In2MnSn2S6 (C2/m) by HSE => largest atomic spin magnetic moment 4.450 μB
paramelaconite (Cu4O3), -2.4% equibiaxial strain in (110), other strain components zero by r²SCAN => largest atomic spin magnetic moment 0.628 μB, E_strain 15.20 meV/atom, average in-plane normal stress (+ tensile, − compressive) -9.033 GPa [lab value: Cu4O3 (I41/amd): ordered moment = 0.46 μB (for Cu, on Cu²⁺, the only magnetic site, by neutron diffraction, on a natural single crystal)]
Fe4P5O13 (P-1) by vdW-DF2 (remark: not the ground state; doubtful: the cells may be in different spin or electronic states, so their differences needn't come from the stated change) => largest atomic spin magnetic moment 3.892 μB
CsPrCdSe3 (Cmcm) by HISS => largest atomic spin magnetic moment 1.992 μB
Cd4MnS4Se (I-4), spins alternating (001) planes by N12 => largest atomic spin magnetic moment 4.181 μB
AlB2-type MnB2 (P6/mmm), sheared by +2.25% between the [1-100] and [0001] axes by r²SCAN (remark: doubtful: the result may have an error that comes from the set-up or the analysis) => largest atomic spin magnetic moment 2.983 μB [lab value: unstrained MnB2 (P6/mmm): ordered moment = 2.6 μB (for Mn, 77 K)]
Li2MnCl4 (I-4) by r²SCAN => largest atomic spin magnetic moment 4.472 μB
CrAsS4 (C2/m), started as C2 by CAM-B3LYP => largest atomic spin magnetic moment 2.906 μB